{"compound": "Lu2Ni2In", "space_group": "P4/mbm", "system": "(100) surface, 3.6 Å film", "method": "HSE06", "work function φ [eV]": 3.01}
{"compound": "cubic titanium orthosilicate", "space_group": "F-43m, no. 216", "system": "Nb substitutional on Ti, 1/4 substitution", "method": "PBEsol", "net spin magnetic moment per cell [Bohr magnetons]": 0.999, "largest atomic spin magnetic moment [Bohr magnetons]": 0.441}
{"compound": "CaNbSi2O7", "space_group": "C2", "system": "neutral O vacancy (site 2 of 4), 33-atom cell", "method": "HSE06", "density of states within about 0.4 eV of the Fermi energy [states/eV per atom]": 0.192}
{"compound": "(11-20)-oriented rhombohedral chromium gallium carbide surface", "space_group": "R-3m, no. 166", "system": "8.5 Å thick film", "method": "LDA", "work function φ [eV]": 4.31}
{"compound": "rhombohedral Sr2CuO2At", "space_group": "R-3m, no. 166", "system": "neutral At vacancy, supercell size: 42 atoms", "method": "r2SCAN", "net spin magnetic moment per cell [Bohr magnetons]": 1, "largest atomic spin magnetic moment [Bohr magnetons]": 0.013}
{"compound": "cubic Ti6Ga2C", "space_group": "Fm-3m, no. 225", "method": "AM05", "theoretical bandgap energy [eV]": 0.00}
{"compound": "A15 V3Ge", "space_group": "Pm-3n, no. 223", "system": "Pd substitutional on Ge, 1/8 substitution", "method": "r2SCAN", "substitutional energy [eV]": 0.92}
{"compound": "rhombohedral Ga2B5N6P", "space_group": "R3m, no. 160", "method": "r2SCAN", "E_f [eV atom⁻¹]": -0.53}
{"compound": "AgAlSiTe4", "space_group": "I-4", "method": "PBEsol", "C33 [GPa]": 50.92, "C44 [GPa]": 26.40, "ν (Hill average)": 0.261, "polycrystalline longitudinal elastic wave velocity vl [km/s]": 3.321, "polycrystalline transverse sound velocity [km/s]": 1.887, "ΘD (elastic) [K]": 202.0}
{"compound": "tetragonal Sr3Fe2O4Cl2", "space_group": "I4/mmm, no. 139", "system": "neutral Fe vacancy, supercell size: 33 atoms", "method": "HSE06", "net spin magnetic moment per cell [Bohr magnetons]": 18, "largest atomic spin magnetic moment [Bohr magnetons]": 3.399}
{"compound": "Ti2Se", "space_group": "C2/m", "system": "(100) surface, 20.6 Å film", "method": "LDA", "density of states within about 0.2 eV of the Fermi energy [states/eV per atom]": 1.071}
{"compound": "tetragonal Y2ScGa9", "space_group": "P4/mmm, no. 123", "system": "Ti substitutional on Y, 1/4 substitution", "method": "PBEsol", "unit cell dimension a [Å]": 4.113, "lattice parameter c [Å]": 12.34, "average distance from the dopant site to its 12 nearest neighbors [Å]": 2.861, "per-atom volume change ΔV/V0 [%]": -3.214}
{"compound": "tetragonal Ca3Pd4Al4", "space_group": "I-42m, no. 121", "system": "Zn substitutional on Pd, 1/12 substitution", "method": "r²SCAN+rVV10", "substitutional energy [eV]": 1.16}
{"compound": "orthorhombic Pd2B", "space_group": "Pnnm, no. 58", "system": "W substitutional on Pd, 1/16 substitution", "method": "r2SCAN", "unit cell dimension a [Å]": 4.752, "unit cell dimension b [Å]": 5.097, "lattice parameter c [Å]": 3.160, "average distance from the dopant site to its 3 nearest neighbors [Å]": 2.146, "per-atom volume change ΔV/V0 [%]": 0.515}
{"compound": "monoclinic Ag2In3Sn2", "space_group": "C2/m, no. 12", "method": "HSE06", "remark": "doubtful", "density of states within about 0.2 eV of the Fermi energy [states/eV per atom]": 0.409}
{"compound": "Ru2CuAl3", "space_group": "Pmma", "system": "(100) surface, 10.4 Å film", "method": "HSE12s", "work function φ [eV]": 4.76}
{"compound": "cinnabar mercuric telluride", "method": "HISS", "theoretical maximum gap around the Fermi energy [eV]": 1.575, "theoretical HOMO-LUMO gap [eV]": 1.575, "experiment": "HgTe (F-43m): band gap 0 eV (a semimetal, at an unstated temperature)"}
{"compound": "VCo3", "space_group": "Pm-3m", "method": "r²SCAN-L", "density of states within about 0.4 eV of the Fermi energy [states/eV per atom]": 0.939}
{"compound": "(100)-oriented tetragonal ordered Sn0.2Ge0.8 surface", "space_group": "I4_1/a, no. 88", "system": "hydrogen-terminated film, 9.2 Å thick", "method": "LDA", "valence band maximum below the vacuum level [eV]": 4.52}
{"compound": "TiSe2", "space_group": "Fd-3m", "method": "optB86b-vdW", "remark": "doubtful: it includes the strain energy of another functional's geometry", "E_f [eV atom⁻¹]": -1.13}
{"compound": "(100)-oriented monoclinic ordered In0.6Ga0.4P surface", "space_group": "C2, no. 5", "system": "9.0 Å thick film", "method": "r2SCAN", "EA [eV]": 3.39}
{"compound": "Fe2Hf3Si4", "space_group": "C2/m", "system": "neutral Fe-on-Si antisite (next to 1 Fe and 2 Si), 36-atom cell, from the pure elements", "method": "HSE06", "remark": "doubtful: it includes the strain energy of another functional's geometry", "formation energy [eV]": -0.69}
{"compound": "hexagonal Mg15Si", "space_group": "P-6m2, no. 187", "system": "neutral interstitial N, supercell of 48 atoms, under silicon-rich conditions", "method": "PBEsol", "formation energy [eV]": -1.40}
{"compound": "La8Ge5Sb", "space_group": "I-4", "system": "neutral Ge vacancy (site 2 of 2), 28-atom cell, from the pure elements", "method": "PBEsol", "formation energy [eV]": 2.64}